Calculated properties

We ran r2SCAN+rVV10 on NaAcS2 (R-3m) and found that its calculated band gap is 3.07 eV.
When calcium chlorite (Ca(ClO$_2$)$_2$) (Ccce) is calculated with r2SCAN+rVV10, the density is 2.96 g/cm³, the energy above competing phases is 232 meV/atom and the cohesive energy is 3.33 eV/atom. Measurements on Ca(ClO2)2 (phase not stated) find a density of 2.71 g/cm³ (298 K).
We ran rev-vdW-DF2 on Ge2TeI2 (R-3m) and found that its net moment is 0.00 μB/atom.
We ran r²SCAN on PtBa$_2$ (R$\bar{3}$m) and found that its plasma energy in r2SCAN is 2.60 eV, its resistivity at 300 K of a square wire 8 nm wide in r2SCAN is 56.6 μΩ cm, its phonon-limited resistivity at 77 K by Ziman's formula in r2SCAN is 5.01 μΩ cm, its rise of the phonon-limited resistivity with temperature at 300 K in r2SCAN is 0.339 % per K, its Drude lifetime of the electrons at 300 K in r2SCAN is 33.3 fs and its ratio of the highest to the lowest resistivity by direction is 1.15.
When CaBa$_2$F$_6$ (I4/mmm) is calculated with HSE, the calculated band gap is 8.46 eV.
When YbNi2B2C (I4/mmm) is calculated with r²SCAN, the net moment is 0.00 μB/atom.
We ran r2SCAN+rVV10 on PbSnSe2 (Pmn21) and found that its energy of formation is -0.55 eV/atom.
When Mg6CuHg4 (Ibam) is calculated with r²SCAN, the volume is 20.6 Å³/atom.
We ran r²SCAN on ordered Zr$_{0.5}$Ti$_{0.5}$O$_2$ (Cmm2) (remark: without LO-TO splitting) and found that its top optical phonon is 811 cm-1. As measured, Zr0.5Ti0.5O2 (zirconium titanate, Zr/Ti disordered, Pbcn) has a highest zone-centre phonon of 790 cm⁻¹ (powder, Raman spectroscopy).
When Pt3SnP (P4mm) is calculated with GGA-PBEsol, the density is 13.69 g/cm³ and the states at Fermi level is 0.37 per eV per atom.
We ran r2SCAN+rVV10 on BaSi$_7$ (C2/m) and found that its spin polarisation of the current, negative for the minority spin is 0.0 %, its root-mean-square Fermi velocity is 6.16 10⁵ m/s, its lowest plasma frequency of any direction is 1.84 eV, its resistivity times mean free path is 22.4 10⁻¹⁶ Ω m², its resistivity times mean free path, along the best axis is 12.8 10⁻¹⁶ Ω m² and its resistivity times mean free path, along the worst axis is 70.7 10⁻¹⁶ Ω m².
We ran r²SCAN on Zr$_3$Sc$_2$Si$_3$ (P6$_3$/mcm) and found that its density is 4.87 g/cm³, its energy above competing phases is 15 meV/atom, its cohesive energy is 5.73 eV/atom and its states at Fermi level is 0.39 per eV per atom.
When LiHCl$_2$ (Pmn2$_1$) is calculated with r2SCANh, the net moment is 0.00 μB/atom.
When GaZnON (Pmn2$_1$) is calculated with r2SCAN+rVV10, the net moment is 0.00 μB/atom.
We ran a learned potential, quasi-harmonic to first order, on a structure that the potential relaxed and DFT didn't on Zr$_2$MnLi$_2$I$_{12}$ (P$\bar{3}$1m) and found that its mean linear thermal expansion at 300 K by a learned potential is 33.5 10⁻⁶/K, its mean Grüneisen parameter at 300 K by a learned potential is 1.44, its thermal pressure coefficient at 300 K by a learned potential is 1.65 MPa/K, its thermal expansion along a at 300 K by a learned potential is 36.4 10⁻⁶/K, its thermal expansion along b at 300 K by a learned potential is 36.4 10⁻⁶/K and its thermal expansion along c at 300 K by a learned potential is 27.7 10⁻⁶/K.
We ran GGA-PBEsol on Ca2PdPt (Fm-3m) and found that its phonon-limited resistivity at 300 K along the best direction is 9.53 μΩ cm, its ratio of the highest to the lowest resistivity by direction is 1.00, its phonon-limited resistivity at 77 K by Ziman's formula is 1.98 μΩ cm, its rise of the phonon-limited resistivity with temperature at 300 K is 0.35 % per K, its Drude lifetime of the electrons at 300 K is 40.7 fs and its plasma energy in PBEsol is 3.55 eV.
We ran HSE on Tl$_3$SbO$_3$ (R3m) and found that its calculated band gap is 1.86 eV.
We ran r²SCAN on Tc$_2$MoC (R$\bar{3}$m) and found that its volume is 12.6 Å³/atom.
When Ta2NSe2 (P-3m1) is calculated with optB86b-vdW, the calculated band gap is 0.00 eV.
When NbBiBa$_2$O$_6$ (R$\bar{3}$) is calculated with HSE, the net moment is 0.00 μB/atom.
When ordered NaBr$_{0.8}$Cl$_{0.2}$ (R$\bar{3}$m) is calculated with r²SCAN, the calculated least direct gap is 5.00 eV.
We ran r²SCAN on La$_3$SrSi$_4$ (Amm2) and found that its volume is 26.4 Å³/atom.
We ran r²SCAN on Pd$_3$CaB (Pm$\bar{3}$m) and found that its volume is 15.6 Å³/atom.
We ran r²SCAN on CaTlLiO$_3$ (C2/m) and found that its density is 6.53 g/cm³, its energy above competing phases is 20 meV/atom and its cohesive energy is 4.28 eV/atom.
We ran r²SCAN on aluminium oxyiodide (AlOI) (Pca2$_1$) and found that its mean electron mass is 0.37 m_e.
When bismuth uranate (Bi$_2$UO$_6$) (P$\bar{3}$m1) is calculated with r²SCAN, the density is 9.99 g/cm³, the energy above competing phases is 22 meV/atom and the cohesive energy is 5.21 eV/atom.
We ran HSE on CaBaSi (P4/nmm) and found that its calculated least direct gap is 0.46 eV.
We ran r²SCAN on Th$_2$CeO$_6$ (I4/mmm) and found that its energy of formation is -4.03 eV/atom.
When Li$_3$Ti$_4$N$_9$ (C2/m) (element: N) is calculated with r2SCAN, initial state alone, the mean initial-state estimate of the N 1s binding energy is 395.71 eV and the range of the initial-state estimates of N 1s over the sites is 5.38 eV.
We ran r²SCAN on Cu$_3$Li$_2$KN$_2$ (C2) and found that its volume is 15.2 Å³/atom.
We ran PBEsol, from the optical spectrum on PdCaP (P$\bar{6}$m2) (wavelength: 800, thickness: 10) and found that its plasma energy of the free electrons is 5.30 eV.
When ReV$_2$LiO$_9$ (P$\bar{3}$m1) is calculated with r2SCAN, of the electrons alone, at long wavelengths, the refractive index is 1.822 and the birefringence is 0.234.